Compound & Symmetry & Theory & Remark & Bulk modulus [GPa] & observed \\
\hline
trigonal GeSe2 & P-3m1 & rVV10 & - & 36 & - \\
Mo4GaAlC2 & P-6m2 & MACE-MPA-0 (machine-learned potential) & - & 182 & - \\
cubic GeTe & Fm-3m & LDA & - & 58 & GeTe (R3m): bulk modulus 36.7 GPa (resonant ultrasound spectroscopy at room temperature) \\
trigonal Ga2PSb & P3m1 & PBE & - & 55 & - \\
bcc Ba & - & PET-OMat-S (machine-learned potential) & - & 9 & bulk modulus 10.3 GPa (bcc) \\
monoclinic IrPtNi6Si8 & Pm & PET-OMat-S (machine-learned potential) & - & 171 & - \\
hcp Ag & - & GFN1-xTB (tight binding) & - & 112 & Ag (fcc, Fm-3m): bulk modulus 103.6 GPa (298 K) \\
trigonal InGaBAs3 & P3m1 & PET-OMAD-S (machine-learned potential) & - & 71 & - \\
rhombohedral Ga3In2PAs4 & R3m & PET-OMat-S (machine-learned potential) & - & 55 & - \\
rhombohedral In4AlN5 & R3m & SevenNet-l3i5 (machine-learned potential) & - & 135 & - \\
monoclinic In2Ga3As5 & C2 & SevenNet-l3i5 (machine-learned potential) & - & 53 & - \\
CuAu-ordered InGaSb2 & - & PBEsol & - & 47 & - \\
NaCl-type LaN & - & AM05 & - & 128 & bulk modulus 135.5 GPa (powder, high-pressure XRD) \\
orthorhombic GaB2N3 & Imm2 & PET-OMAD-S (machine-learned potential) & - & 291 & - \\
orthorhombic MoVP2 & Imm2 & MACE-MPA-0 (machine-learned potential) & - & 197 & - \\
trigonal ZrSSe & P3m1 & optB88-vdW & - & 37 & - \\
Ti6PtPd & P4/mmm & PET-OMat-S (machine-learned potential) & - & 126 & - \\
trigonal MgSiAs2 & P3m1 & MACE-MPA-0 (machine-learned potential) & - & 44 & - \\
Ni & - & PBEsol & - & 228 & bulk modulus 177 GPa (fcc) \\
CaCdAsCl & P-6m2 & PBE & - & 38 & - \\
cubic CsKS & F-43m & PBEsol & - & 17 & - \\
tetragonal ZrAl3 & - & PET-OMat-S (machine-learned potential) & - & 100 & - \\
monoclinic RhPtCo3Al10 & Pm & MACE-MPA-0 (machine-learned potential) & - & 135 & - \\
tetragonal NaBiTi2O6 & P4/mmm & MACE-MPA-0 (machine-learned potential) & - & 171 & - \\
3C-SiC & F-43m & non-SCC DFTB (tight binding) & - & 199 & bulk modulus 224 GPa (β (cubic)) \\
rhombohedral ScAl3O6 & R-3 & SevenNet-l3i5 (machine-learned potential) & - & 176 & - \\
tetragonal PbSnZr2O6 & P4/mmm & SevenNet-l3i5 (machine-learned potential) & - & 153 & - \\
trigonal InGaAlAs3 & P3m1 & PBE & - & 54 & - \\
orthorhombic Ni6AlBi & Pmm2 & PET-OMat-S (machine-learned potential) & - & 159 & - \\
MgCoO2 & Pmn21 & rigid-ion Morse (force field) & not the ground state & 105 & - \\
cubic Sc3PbC & Pm-3m & WC & - & 105 & - \\
hexagonal Na2MgZn & P63/mmc & PET-MAD-S 1.6 (machine-learned potential) & - & 20 & - \\